{"compound": "α-Ga2O3", "space_group": "R-3c", "method": "DFT-r2SCAN", "elastic shear modulus [GPa]": 104, "elastic modulus (E) [GPa]": 271, "lab value": "Ga2O3 (R-3c): Young's modulus 283.4 GPa (film, (0001) face, nanoindentation); Ga2O3 (β, C2/m): shear modulus 88 GPa (single crystal)"}
{"compound": "Ti3WC4", "space_group": "P63/mmc", "system": "(10-12) surface", "method": "DFT-PBEsol", "surface energy [J/m²]": 3.1}
{"compound": "La₂S₁₀SrY₉Zn₂", "space_group": "P4/nmm, No. 129", "method": "DFT-r2SCAN", "incompressibility [GPa]": 81}
{"compound": "GaHf₄N₂PbTl", "space_group": "P3m1, No. 156", "system": "(01-11) facet", "method": "DFT-r2SCAN", "surface energy [J/m²]": 1.2}
{"compound": "Nb₆O", "space_group": "C2/m, No. 12", "system": "(111) facet", "method": "DFT-r2SCAN", "surface energy [J/m²]": 2.6}
{"compound": "AsGe₅Zr₄", "space_group": "Cmcm, No. 63", "method": "DFT-r2SCAN", "E_form [eV/atom]": -0.8}
{"compound": "O₉Si₃Te", "space_group": "P6₃/m, No. 176", "method": "derived from HSE06, and from the study of self-trapping (r2SCAN, with the carrier's self-interaction removed), with any spin-orbit correction", "calculated conduction band minimum relative to the small hole polaron level, with any spin-orbit correction to Eg [eV]": 3.25}
{"compound": "Co₄Sn₆Tm", "space_group": "I-42m, No. 121", "method": "DFT-r2SCAN", "remark": "4f moments left out", "net spin moment [μ_B/atom]": 0.1}
{"compound": "Ca₂O₆PbZr", "space_group": "P2₁/c, No. 14", "method": "DFT-r2SCAN", "incompressibility [GPa]": 147}
{"compound": "Ge₃Zr₂", "space_group": "Pmmn, No. 59", "method": "DFT-r2SCAN", "elastic shear modulus [GPa]": 74, "elastic modulus (E) [GPa]": 184}
{"compound": "Gd₈O₁₉Si₄", "space_group": "P1, No. 1", "system": "gap: HSE06, wavelength: 589, thickness: 500", "method": "DFT-r2SCAN", "calculated Kane energy EP of the lowest direct interband transition [eV]": 0.04}
{"compound": "GdHg₇LiS₈Se₈Zn₇", "space_group": "Cm, No. 8", "method": "r2SCAN+rVV10", "average volume per atom [A^3/atom]": 24}
{"compound": "AlGeLaO₆Sr", "space_group": "P4₂/mmc, No. 131", "system": "(112) facet", "method": "DFT-r2SCAN", "surface energy [J/m²]": 1.7}
{"compound": "Sc6Co2Ga", "space_group": "Immm", "method": "DFT-r2SCAN", "density ρ [g/cm^3]": 4.34, "energy above the convex hull of competing phases [meV/atom]": 28, "cohesion energy [eV/atom]": 4.35, "DOS at EF [per eV per atom]": 0.74}
{"compound": "BaW4N5", "space_group": "P4/mmm", "method": "r2SCAN+rVV10", "elastic shear modulus [GPa]": 153, "elastic modulus (E) [GPa]": 367}
{"compound": "olivine-type Mg₂S₄Sn", "system": "In incorporated on the Sn sublattice (InSn)", "method": "the study of a defect (r2SCAN, against HSE06's band edges, with one trapped carrier's self-interaction removed)", "formation energy of the defect with the Fermi level at mid-gap, under growth conditions that favour it [eV]": 0.45}
{"compound": "Mg₁₀Ni₃O₁₆", "space_group": "Cm, No. 8", "method": "DFT-HSE06", "average volume per atom [A^3/atom]": 10}
{"compound": "Ni₁₀O₉", "space_group": "R-3m, No. 166", "method": "DFT-r2SCAN", "largest local moment [Bohr magnetons]": 1.57, "saturation magnetic polarisation Js [T]": 0.00, "energy change from FM to the most stable non-FM ordering [meV per magnetic atom]": -183}
{"compound": "InPd₂Tl₂", "space_group": "P-3m1, No. 164", "method": "DFT-r2SCAN", "elastic shear modulus [GPa]": 27, "elastic modulus (E) [GPa]": 72}
{"compound": "N₂₇O₉Zr₃₂", "space_group": "R-3m, No. 166", "method": "DFT-r2SCAN", "elastic shear modulus [GPa]": 101, "elastic modulus (E) [GPa]": 242}
{"compound": "Bi₃Cs₁₂CuO₁₁", "space_group": "P1, No. 1", "method": "r2SCAN+rVV10", "density ρ [g/cm^3]": 5.51, "energy above the convex hull of competing phases [meV/atom]": 21, "cohesion energy [eV/atom]": 3.37}
{"compound": "O₂ScZr₂", "space_group": "R-3m, No. 166", "method": "DFT-r2SCAN", "net spin moment [μ_B/atom]": 0.0}
{"compound": "Co₄CsGe₃", "space_group": "P4/mmm, No. 123", "method": "r2SCAN+rVV10", "incompressibility [GPa]": 56}
{"compound": "GaO₆SnTa", "space_group": "P4₂nm, No. 102", "method": "r2SCAN0", "calculated band gap Eg [eV]": 5.2}